[r2SCAN meta-GGA] Au5Cu, (010) film, about 8 Å thick ({11-20} on the underlying hexagonal axes), with Ag for the outermost Au (remark: doubtful): DOS near E_F (about ±0.2 eV) = 0.364 states/eV per atom
[HSE06 hybrid DFT] Ag2HgSnSSe3 (Cm), Ga incorporated on the Hg sublattice (GaHg), 1 in 4 (remark: doubtful: it includes the strain energy of another functional's geometry): ΔE_sub = -0.3 eV
[HSE06 hybrid DFT] EuAgP (P6_3/mmc), neutral Eu-site vacancy (VEu), 24-atom cell, from the pure elements (remark: doubtful: it includes the strain energy of another functional's geometry): E_form = 3.7 eV
[DFT (PBEsol)] ZrNiAl (P-62m), Hf incorporated on the Zr sublattice (HfZr), 1 in 9: DOS near E_F (about ±0.4 eV) = 0.567 states/eV per atom
[MS-B86bl] zircon-type ScVO4: computed largest energy gap near the Fermi level = 3.057 eV, computed HOMO-LUMO gap = 3.057 eV [observed: optical gap 3.49 eV (77 K, lowest band of the luminescence excitation spectrum)]
[DD-r2SCANH] Cu2AgTaSSe3 (Cm): computed electronic band gap = 2.8 eV
[MS0] HfFePdAl (I-4m2), neutral antisite Pd on the Hf sublattice (PdHf), 32-atom cell, from the pure elements (remark: doubtful: it includes the strain energy of another functional's geometry): E_form = 1.0 eV
[HSE06 hybrid DFT] Ba3Si2As4 (C2/c), P incorporated on the As sublattice (PAs) (next to 2 Si), 1 in 16: computed largest energy gap near the Fermi level = 1.355 eV, computed HOMO-LUMO gap = 1.355 eV